Calculated properties

[PBEsol] ZrTe [P-6m2], +2.4% uniaxial strain along [0001] (remark: doubtful): density of electronic states g(E) within roughly 0.2 eV on either side of the Fermi level = 0.128 states/eV per atom
[PBEsol] cubic Na2Te [Fm-3m], +1.6% axial strain in the [110] direction: longitudinal acoustic velocity (polycrystalline average) = 3.426 km/s, transverse acoustic velocity v_T in polycrystalline form = 1.959 km/s, elastic Debye temperature θ_D = 204.3 K
[LDA] hexagonal TiAgPt2 [P-6m2]: density of electronic states g(E) within roughly 0.2 eV on either side of the Fermi level = 0.763 states/eV per atom, mean Fermi velocity ⟨v_F⟩ = 4.623 10⁵ m/s
[PBEsol] zhangpeishanite (BaFCl): theoretical minimum direct band gap = 5.229 eV
[SCC-DFTB (tight binding)] C [Fd-3m], at 4 GPa: volume = 6 Å^3/atom [measured: C (Fd-3m) at ambient pressure: volume 5.67 Å³/atom (diffraction)]
[PBE] tetragonal Al3SbAs2 [I-4m2]: theoretical minimum direct band gap = 1.173 eV
[MEAM (force field)] cubic Rh [Fm-3m], at a pressure of 10 GPa: volume = 13 Å^3/atom [measured: Rh (Fm-3m) at ambient pressure: volume 13.75 Å³/atom (diffraction)]
[PET-OMat-S (machine-learned potential)] tetragonal InAl2N3 [I-4m2], (001)-plane biaxial strain: -3%: volume = 12 Å^3/atom
[PBEsol] T2-MgAl2C2, -1% axial strain in the [11-20] direction: strain energy per atom = 0.924 meV/atom, σ_uniaxial (tensile > 0) = -2.593 GPa
[PBEsol] L12 NbRh3, at the lattice parameters of HfRh3: ρ(300 K) = 10 micro-ohm cm
[PBEsol] zinc-blende ZnS [F-43m], +3% uniaxial strain along [001], other dimensions held: m_e* = 0.16 m_0 [measured: unstrained ZnS (cubic, F-43m): electron mass 0.34 m_e]
[PBEsol] tetragonal LiAgIn2Te4 [I-4]: bulk modulus = 33 GPa
[optB88-vdW] cubic Ta [Im-3m], (001)-plane biaxial strain: +2%: volume = 18 Å^3/atom [measured: unstrained Ta (Im-3m): volume 18.01 Å³/atom (diffraction)]
[PBEsol] cubic Ca3La [Pm-3m] (remark: doubtful): density of electronic states g(E) within roughly 0.4 eV on either side of the Fermi level = 1.742 states/eV per atom
[PW91] Hf2CO [P-3m1]: density of electronic states g(E) within roughly 0.2 eV on either side of the Fermi level = 0.241 states/eV per atom, mean Fermi velocity ⟨v_F⟩ = 4.029 10⁵ m/s
[PBEsol] MoP [P-6m2], at 6 GPa: bulk modulus = 264 GPa [measured: MoP (WC-type hexagonal, P-6m2): bulk modulus 213 GPa (powder, 300 K, high-pressure synchrotron XRD)]